Computed values

1. monoclinic PtPdGeSi (No. 6): DFT-PBEsol mean atomic volume 15 Å3/atom
2. orthorhombic GeClF₃ (No. 36), pressurized to 3 GPa: r2SCAN+rVV10 mean atomic volume 15 Å3/atom
3. orthorhombic Ni₂GeSi (No. 26), ε_[100] = -0.8%, uniaxial: DFT-r2SCAN mean atomic volume 13 Å3/atom
4. hexagonal BaNiO₃ (No. 186), (0001)-plane biaxial strain: +0.75%: DFT-PBEsol mean atomic volume 13 Å3/atom [experimental value: unstrained BaNiO3 (P63mc): volume 13.20 Å³/atom (diffraction)]
5. CrAu2Ni (I-4m2), -3.6% uniaxial strain along [110]: MACE-MPA-0 (machine-learned potential) mean atomic volume 15 Å3/atom
6. tetragonal BeCd₄S₅ (No. 82), (001)-plane biaxial strain: +0.75%: PET-MAD-S 1.6+D3(BJ) (machine-learned potential) mean atomic volume 22 Å3/atom
7. Ir, (110)-plane biaxial strain: -3%: PET-OMAD-S (machine-learned potential) mean atomic volume 13 Å3/atom [experimental value: unstrained Ir (Fm-3m): volume 14.15 Å³/atom (diffraction)]
8. hexagonal TlIrS₂ (No. 194): DFT-PBEsol mean atomic volume 20 Å3/atom
9. orthorhombic BeCu₂PbSe₄ (No. 40): DFT-PBEsol mean atomic volume 22 Å3/atom
10. rhombohedral BaAl₂ZrO₆ (No. 155): SevenNet-l3i5 (machine-learned potential) mean atomic volume 11 Å3/atom
11. cubic CuIn₃ (No. 221): DFT-r2SCAN mean atomic volume 22 Å3/atom
12. monoclinic Al₃BN₂Sb₂ (No. 6): HSE06+D3(BJ) mean atomic volume 15 Å3/atom
13. orthorhombic NbNiSi₃ (No. 65), ε_[001] = +1.6%, uniaxial: SevenNet-l3i5 (machine-learned potential) mean atomic volume 14 Å3/atom
14. tetragonal Ir₈Ag (No. 139): DFT-r2SCAN mean atomic volume 15 Å3/atom
15. cubic Ti₄Pt₇Ge₆ (No. 229), pressurized to 2.5 GPa: PET-OMat-S (machine-learned potential) mean atomic volume 16 Å3/atom
16. monoclinic MoCo₂NiSi₅ (No. 8), ε_[001] = -0.5%, uniaxial: DFT-PBEsol mean atomic volume 13 Å3/atom
17. AlSeCl (Pmmn), at 1.5 GPa: HSE06+D3 mean atomic volume 21 Å3/atom
18. trigonal MgCd₅S₃Te₃ (No. 156): DFT-PBEsol mean atomic volume 29 Å3/atom
19. orthorhombic Cs₄Mg₂Cd₂Sb₃As (No. 42), pressurized to 1.5 GPa: DFT-r2SCAN mean atomic volume 33 Å3/atom
20. tetragonal HgGaTe₂ (No. 140): vdW-DF-cx mean atomic volume 27 Å3/atom
21. B20 RuGe (No. 198): MS1 mean atomic volume 14 Å3/atom
22. monoclinic NaAgTa₂N₄ (No. 5), C2 ordering: PET-OMAD-S (machine-learned potential) mean atomic volume 15 Å3/atom
23. tetragonal VAu (No. 123), ε_[001] = -1.5%, uniaxial: DFT-r2SCAN mean atomic volume 15 Å3/atom
24. tetragonal In₅CN₄ (No. 87), (110)-plane biaxial strain: +0.75%: GFN1-xTB (tight binding) mean atomic volume 15 Å3/atom
25. tetragonal Al₅SiS₄ (No. 87), pressurized to 12 GPa: DFT-PBEsol mean atomic volume 15 Å3/atom
26. hexagonal TiCo₇ (No. 187), (0001)-plane biaxial strain: -1.5%: DFT-r2SCAN (remark: doubtful) mean atomic volume 11 Å3/atom
27. orthorhombic MnMoAs₂ (No. 31), parallel spin configuration: DFT (LDA) mean atomic volume 15 Å3/atom
28. RuPt2AgRh4 (R-3m): DFT-r2SCAN mean atomic volume 15 Å3/atom
29. monoclinic BaGd₂Se₃ (No. 12): MACE-MPA-0 (machine-learned potential) mean atomic volume 28 Å3/atom
30. tetragonal CdHg₂ZnTe₄ (No. 82), (001)-plane biaxial strain: +0.8%: SOGGA mean atomic volume 32 Å3/atom
31. Mg2GeSiP4 (I-4): optB88-vdW mean atomic volume 22 Å3/atom
32. Ta3Co7RuAl (P3m1): DFT-HSE06 mean atomic volume 14 Å3/atom